According to r²SCANh, LuTiTaO6 (P21/c, No. 14) has a net magnetization of 0.0 μ_B/atom. At the r²SCAN level, bct Sn (I4/mmm) shows a heat of formation of 0.2 eV per atom. As measured, Sn (I4/mmm) has a formation enthalpy of -0.5 kcal/mol (II). According to r²SCAN, HfTi2Al5 (I4/mmm, No. 139) has a density of 5.18 g/cm^3, an energy relative to the most stable decomposition products of 16 meV per atom, a cohesive energy of 4.69 eV per atom and a Fermi-level density of states of 0.53 per eV per atom. At the r²SCAN level, ordered Ta0.5Nb0.5B (Amm2, No. 38) shows an electron-phonon resistivity at 300 K of 10 micro-ohm cm. At the G0W0's levels and their symmetry (from r²SCAN, with HSE06's spin-orbit coupling) level, RhGeAs (P21/c) (start: r²SCAN) shows a G₀W₀ margin of the topological class of 0.08 eV and an E_inv (G0W0, negative for inverted bands) of 0.08 eV. At the r²SCAN level, Y3NiAl3Ge2 (P-62m, No. 189) shows a heat of formation of -0.8 eV per atom. At the an optimally tuned hybrid with spin-orbit coupling level, AgAuO2 (P21/c, No. 14) shows a calculated energy band gap of 2.6 eV. According to r²SCAN's bands fitted to HSE06's (with spin-orbit coupling), MgSnP2 (I-42d, No. 122) (temperature: 300, bands: hse06, doping: 18) has a band gap (+) or band overlap (−) of the band structure used, in HSE06 with SOC of 2.14 eV. At the r²SCAN+rVV10 level, SrSc2S4 (Pnma, No. 62) shows a density of 3.38 g/cm^3, an energy relative to the most stable decomposition products of -48 meV per atom and a cohesive energy of 5.58 eV per atom. At the HSE06 with independent particles level, ordered BaHf0.5Ti0.5O3 (P4/mmm, No. 123) shows a HSE06 Abbe number of 27.0, a HSE06 high-frequency dielectric constant in the independent-particle approximation of 4.40 and an α at 193 nm based on the HSE06 electronic structure of 43.84 per μm. At the r²SCAN+rVV10 level, KInSe2 (I-42d, No. 122) shows a heat of formation of -1.1 eV per atom. At the r²SCAN level, beta′-MoO3 (1 0 -1) (remark: perhaps lowered by a distortion) shows a specific surface energy of 0.5 J m-2. At the HSE06 level, Co2V2O7 (P21/c, No. 14) shows a calculated smallest valence-to-conduction band separation at the same k-point of 3.26 eV. According to r²SCAN, SrBi3O7 (Pnma) has a signed spin polarisation of the current (majority +, minority −) of -7 %, a lowest plasma frequency ω_p along any direction of 0.28 eV, a maximum directional plasma frequency ω_p,max of 1.91 eV, a ρλ of 56.6 10⁻¹⁶ Ω m², a resistivity times electron mean free path along the axis where the product is smallest of 31.7 10⁻¹⁶ Ω m² and a highest ρλ among the transport axes of 962.5 10⁻¹⁶ Ω m². According to the Bethe-Salpeter equation for an X-ray absorption spectrum (on r²SCAN's bands), As2Se2S (C2/m, No. 12) has a BSE absorption cross-section at the first S K-edge peak of 0.35 Mb. At the TASK level, LiAlSnSe4 (I-4) shows a calculated TASK lowest direct band gap minus fundamental band gap of 0.34 eV. According to r²SCAN, VSiO4 (I41/amd) has a maximum local magnetic moment of 0.88 μB, a saturation magnetisation μ_0M_s of 0.00 T and an energy gain of the FM state over the most stable alternative spin configuration of -4 meV per magnetic atom. According to r²SCAN, L10 NiPt (1 0 0) (P4/mmm, No. 123) has a specific surface energy of 2.2 J m-2. According to r²SCAN, Zn4BeS5 (1 1 8) (I-4m2, No. 119) has a specific surface energy of 0.7 J m-2. According to r²SCAN+rVV10, Y2AlTe (Cmcm, No. 63) has an average volume per atom of 27 Å3/atom. According to r²SCAN, TaFeGe (Pnma, No. 62) has an elastic shear modulus of 87 GPa and a modulus of elasticity in tension of 225 GPa. According to r²SCAN, Y3Te3S (I4132, No. 214) has a second-highest principal plasma energy divided by the highest of 1, a flat-surface solar absorptance of 71 %, a light transmittance τ_v of a layer of thickness 10 nm under daylight illumination of 55 %, a −ε_1/ε_2 at 633 nm of 0.00, a reflectance R at λ = 633 nm of 30 % and a reflectance contrast between polarisations at 633 nm of 0 points. According to r²SCAN, A15 Nb3Ga (Pm-3n, No. 223) has an incompressibility of 172 GPa. In experiments on it, the bulk modulus is 198 GPa (powder). According to r²SCAN, Nb3P (I-4) has a density of 7.80 g/cm^3, an energy relative to the most stable decomposition products of 28 meV per atom, a cohesive energy of 6.37 eV per atom and a Fermi-level density of states of 0.65 per eV per atom. When Nb3P (P42/n) is measured, the density is 7.875 g/cm³ (X-ray). According to r²SCAN, Ba4Au3Si20 (Pm-3n) has a density of 4.94 g/cm^3, an energy relative to the most stable decomposition products of -16 meV per atom, a cohesive energy of 4.46 eV per atom and a Fermi-level density of states of 0.36 per eV per atom. At the r²SCAN level, Tb5MgIn3 (P63/mcm, No. 193) (remark: 4f moments left out; the magnetic order is undecided) shows a net magnetization of 0.1 μ_B/atom. According to r²SCAN+rVV10, the (103) surface of YCu2Sb2 (P4/nmm) has a specific surface energy of 0.5 J m-2. At the r²SCAN level, HfTiN (Cmmm, No. 65) shows a net magnetization of 0.0 μ_B/atom. According to r²SCANh, NiTe2O5 (Pnma, No. 62) has a calculated energy band gap of 3.8 eV. At the r²SCAN level, Sc2BiSe (P-6m2, No. 187) shows a density of 6.49 g/cm^3, an energy relative to the most stable decomposition products of 64 meV per atom, a cohesive energy of 4.49 eV per atom and a Fermi-level density of states of 0.50 per eV per atom. At the r²SCAN+U level, BaNiO3 (P63cm, No. 185) shows a net magnetization of 0.0 μ_B/atom. According to r²SCAN, FeCoSi2 (P21, No. 4) has a light transmittance τ_v of a layer of thickness 10 nm under daylight illumination of 26 %, a −ε_1/ε_2 at 633 nm of 0.00, a reflectance R at λ = 633 nm of 43 %, a reflectance contrast between polarisations at 633 nm of 2 points, a mean interband contribution to Im ε between 800 and 2500 nm of 20.0 and a volume-normalized absorption cross-section of a small spherical particle in water, averaged over λ = 700–1350 nm of 4.0 μm² per μm³.